Calculated properties

Task: estimate the r2SCANh result for Li2GeO3 [Cmc21].
Answer: magnetic moment 0.0 μ_B/atom

Task: estimate the r²SCAN result for BaSrFe4O8 [Cmc21].
Answer: magnetic moment 0.0 μ_B/atom

Q: What does r²SCAN give for Eu2PtPCl [R3m]?
A: The magnetic moment is 2.8 μ_B/atom.

Task: estimate the r2SCAN+U result for Fe2OF3 [Amm2].
Answer: maximum local magnetic moment 3.93 μ_B, saturation magnetization 0.17 T and magnetic energy difference ΔE = E_other − EFM (lowest-energy other order) -109 meV per magnetic atom

Task: estimate the r²SCAN result for RuGaSr2O6 [P4/mcc].
Answer: magnetic moment 0.0 μ_B/atom

Q: What does r²SCAN give for Zn4Mg3Pr [Im-3m] (remark: 4f levels left out)?
A: The calculated bandgap is 0.0 eV.

Q: What does r2SCAN+rVV10 give for Y3Th3O4Te10 [Amm2] (no spin)?
A: The calculated bandgap is 0.0 eV.

Q: What does r2SCAN+U give for MoCdNaF6 [P321] (remark: the magnetic order is undecided)?
A: The magnetic moment is 0.1 μ_B/atom.

Task: estimate the PBE result for KDyPt4 [F-43m].
Answer: V/N 19 Å3/atom

Task: estimate the r²SCAN result for YLi4Cl5 [P63/mmc].
Answer: D_calc 2.73 g cm⁻³, energy relative to competing phases 66 meV atom⁻¹ and energy of cohesion 3.64 eV/atom

Q: What does r2SCAN+D4 give for BiNbSe2Br5 [F222]?
A: The V/N is 32 Å3/atom.

Q: What does r2SCAN+U give for MnY2O4 [I4/mmm]?
A: The ΔHf is -3.2 eV/atom.

Task: estimate the r²SCAN result for ZrCaTlF7 [Cmcm].
Answer: ΔHf -3.7 eV/atom

Q: What does HSE06 give for Ag3F2 [C2/m]?
A: The ΔHf is -0.9 eV/atom.

Task: estimate the DD-r2SCANH with spin-orbit coupling result for Ba3Tl4O5 [P-3m1].
Answer: calculated bandgap 2.2 eV

Q: What does r2SCAN+U give for Fe2VO5F [Cc]?
A: The calculated smallest direct band-gap energy Eg,dir is 1.81 eV.

Q: What does r²SCAN give for GaIrNiMg [F-43m]?
A: The ΔHf is -0.4 eV/atom.

Task: estimate the r²SCAN result for Mn2BaTe3 [Cmcm].
Answer: calculated bandgap 1.1 eV

Q: What does r2SCAN+U+rVV10 give for MoVCl4 [P2/c]?
A: The calculated smallest direct band-gap energy Eg,dir is 2.85 eV.

Q: What does PBE give for alpha-YSF [P4/nmm]?
A: The bulk elastic modulus is 105 GPa.

Q: What does HSE06 give for CH3NH3GeCl3 [R3m]?
A: The calculated smallest direct band-gap energy Eg,dir is 3.50 eV.

Q: What does r²SCAN give for half-Heusler PtMgSb?
A: The V/N is 21 Å3/atom.

When HgO (Pnma) is measured, the density is 11.1 g/cm³ (montroydite, orthorhombic, 277 K) and the cohesive energy is 400 kJ/mol (heats of formation).
Q: What does r2SCAN+rVV10 give for montroydite (HgO) [Pnma]?
A: The D_calc is 10.59 g cm⁻³ and the energy of cohesion is 2.21 eV/atom.

In experiments on Mg2Pb (Fm-3m), the volume is 26.38 Å³/atom (293 K, diffraction).
Q: What does r2SCAN+rVV10 give for Mg2Pb [Fm-3m]?
A: The V/N is 26 Å3/atom.